wurtzite zinc oxide (No. 186), (101̄0) face; HSE06, as a correction to r2SCAN; electron affinity χ calculated with HSE06 4.48 eV; ionization energy of the lowest-energy surface (HSE06) 7.01 eV; vs measured: electron affinity = 4.6 eV (single crystal, (10-10) face, sputtered and annealed, extrapolated to time zero after annealing, ARUPS), ionisation energy = 7.82 eV ((10-10) face)
nickel tungstate (No. 13), (010) face; HSE06, as a correction to r2SCAN+U; electron affinity χ calculated with HSE06 3.61 eV; ionization energy (HSE06) 7.59 eV
K2Ra2BaO4 (Cm), (001) surface; HSE06, as a correction to r2SCAN; electron affinity χ calculated with HSE06 0.42 eV; ionization energy of the lowest-energy surface (HSE06) 2.69 eV
ordered Rb₀.₂₅Na₀.₅Li₀.₂₅ScO₂ (No. 166), (0001) face; HSE06, as a correction to r2SCAN; electron affinity χ calculated with HSE06 -3.54 eV; ionization energy of the lowest-energy surface (HSE06) 1.57 eV
RaSn₂O₅ (No. 15), (001) face; HSE06, as a correction to r2SCAN; electron affinity χ calculated with HSE06 0.54 eV; ionization energy of the lowest-energy surface (HSE06) 4.58 eV
K3DySc2O6 (C2/m), (131) surface; HSE06, as a correction to r2SCAN (remark: 4f levels left out); electron affinity χ calculated with HSE06 -0.48 eV; ionization energy of the lowest-energy surface (HSE06) 4.91 eV
LaO(NO3) (R32), (10-14) surface; HSE06, as a correction to r2SCAN; electron affinity χ calculated with HSE06 3.30 eV
Tl₂LaP₂S₇ (No. 12), (201̄) face; HSE06, as a correction to r2SCAN+rVV10; electron affinity χ calculated with HSE06 2.97 eV